F6 K2 Na1 Zn1, (110) slab, ≈9 Å thick, F → Cl substitution at the outermost F sites by PBEsol → N(E) within ~0.2 eV of E<sub>F</sub> 0.118 states/eV per atom
As3 Ga1 In3 P1(11-20) surface (P3m1, trigonal), 6.3 Å thick film by HSE06 → surface formation energy 0.54 J/m²
Al1 Nb2 V3 (R-3m, rhombohedral), W substitutional on vanadium, 1/12 substitution by MGGAC → N(E) within ~0.4 eV of E<sub>F</sub> 0.989 states/eV per atom
Cs1 F4 Sb1 (C2, monoclinic), Br substitutional on F (1-fold site), 1/16 substitution by PBEsol → theoretical maximum gap around the Fermi energy 3.720 eV, theoretical E<sub>gap</sub> (HOMO-LUMO) 3.720 eV
Cd1 Hg1 S2(110) surface (I-42d, tetragonal), 8.3 Å thick film by HSE06 → E<sub>vac</sub> − E<sub>CBM</sub> 4.31 eV
Br2 H1 La1 (P6<sub>3</sub>/mmc, hexagonal), two-dimensional (2D) nanosheet, 3-layer stack by HSE06+D3 → E<sub>vac</sub> − E<sub>CBM</sub> 2.73 eV
Ta5Ru6Pt (Immm), (001) surface, 6.3 Å film by r2SCAN+SOC → theoretical band gap 0.00 eV
stannite-type CZGS, silicon substitutional on germanium (Si$_{Ge}$), 1 out of 5 by r2SCAN → lattice parameter along the a axis 5.269 Å, cell length c 10.60 Å, mean distance between the dopant and its 4 nearest neighbours 2.158 Å, relative change in volume per atom -0.658 %
KRhO2 (R-3m), Co substituting for Rh, 1 in 7 by r2SCAN (remark: doubtful: two programs disagree under PBEsol) → substitutional energy -0.43 eV
Bi1 Ca2 S1(11-20) surface (R-3m, rhombohedral), 6.0 Å thick film by HSE06 (remark: doubtful) → N(E) within ~0.2 eV of E<sub>F</sub> 0.308 states/eV per atom
Mo2 Os2 Ta1 V3 (Pn-3m, cubic) by OFR2 (remark: doubtful: it includes the strain energy of another functional's geometry) → alloy formation enthalpy from the Fm-3m parent compounds Ta<sub>2</sub>MoOs and V<sub>2</sub>MoOs 41.96 meV/atom
Hf4Se7Te (P3m1), neutral Te interstitial, 36-atom cell, from the pure elements by r2SCAN+D3(BJ) → ΔE<sub>f</sub> 2.47 eV
Pt2 S1 Se2 Sn1 Te3 (Cm, monoclinic) by r2SCAN+SOC (remark: doubtful: it includes the strain energy of another functional's geometry) → heat of formation -0.33 eV atom⁻¹
Pd4 Te1(010) surface (Fdd2, orthorhombic), 9.9 Å thick film by PBEsol → N(E) within ~0.2 eV of E<sub>F</sub> 0.882 states/eV per atom
ZrCl2I2 (P2/c), neutral Cu interstitial, 30-atom cell by HSE06+D3(BJ) → theoretical E<sub>gap</sub> (HOMO-LUMO) 0.067 eV, max. atomic spin moment m<sub>s</sub> 0.265 Bohr magnetons
Sn5Ge3Si4 (Pm), neutral Sn vacancy (site 2 of 5), 24-atom cell, from the pure elements by r2SCAN+rVV10 → ΔE<sub>f</sub> 1.83 eV
MgZrPdCu (F-43m) by HSE06 → N(E) within ~0.2 eV of E<sub>F</sub> 0.689 states/eV per atom, average v<sub>F</sub> 4.596 10⁵ m/s
InGa3N4 (Pmm2), neutral Ga vacancy (site 1 of 2), 32-atom cell by GW (G0W0 from r2SCAN) (remark: doubtful) → theoretical maximum gap around the Fermi energy 0.686 eV; vs experimental value: In0.25Ga0.75N (alloy, wurtzite, P63mc): band gap = 2.71 eV (film, spectroscopic ellipsometry)
chalcopyrite CuBSe<sub>2</sub>, Cl substitutional on Se, 1/16 substitution by r2SCAN (remark: doubtful: the cells may differ in a second way, such as a distortion that only some of them made, so their differences needn't come from the stated change) → mean distance between the dopant and its 2 nearest neighbours 2.176 Å
PtS (P42/m), Re substituting for Pt (site 2 of 3), 1 in 16 by r2SCAN → net μ<sub>spin</sub> per cell 1 Bohr magnetons, max. atomic spin moment m<sub>s</sub> 0.656 Bohr magnetons
Ge1 Hf2 Si1 Ti1 (Pmc2<sub>1</sub>, orthorhombic) by PET-OMat-S (machine-learned potential) → polycrystalline transverse sound velocity 2.920 km s⁻¹, Debye characteristic temperature from elastic data 370.8 K
CoNiV4Se8 (P-1) by MACE-MPA-0 (machine-learned potential) → heat of formation -0.59 eV atom⁻¹
P4 S3 Se3 (P2<sub>1</sub>, monoclinic) by PET-OMat-S+D3(BJ) (machine-learned potential) (remark: doubtful: it relaxed to a cell whose proportions differ from the given one's by over 8%) → heat of formation -0.13 eV atom⁻¹
Al1 Ca1 Pt1(100) surface (P4/nmm, tetragonal), 4.2 Å thick film by HSE06 (remark: doubtful: it includes the strain energy of another functional's geometry) → surface formation energy 0.98 J/m²
Al1 Co4 Ga3(110) surface (P4/mmm, tetragonal), 8.0 Å thick film by HSE06 → N(E) within ~0.2 eV of E<sub>F</sub> 0.342 states/eV per atom
AgTeI (C2/m), (010) surface, 8.4 Å film by SOGGA (remark: doubtful: it includes the strain energy of another functional's geometry) → surface formation energy 0.37 J/m²
Co1 Hf1 Ru1 Sc1(110) surface (F-43m, cubic), 4.4 Å thick film by r2SCAN → surface formation energy 2.07 J/m²
As4 Ca3 P2 Sr3 (P-62m, hexagonal), Ge substitutional on P, 1/6 substitution by HSE06 (remark: doubtful) → net μ<sub>spin</sub> per cell 1 Bohr magnetons
Cd1 S3 Se1 Zn3(010) surface (Cm, monoclinic), 5.9 Å thick film by HSE06 → E<sub>vac</sub> − E<sub>CBM</sub> 3.33 eV
WGa2SbO8 (Cmmm) by r2SCAN → mass per unit volume 7.319 g cm⁻³
Ru1 Se4 W2(010) surface (P-1, triclinic), 13.2 Å thick film by r2SCAN → surface formation energy 0.34 J/m²
Hf5 Sb2 Sn1(101) surface (I4/mcm, tetragonal), 10.0 Å thick film by HSE06 (remark: doubtful: it includes the strain energy of another functional's geometry) → surface formation energy 1.30 J/m²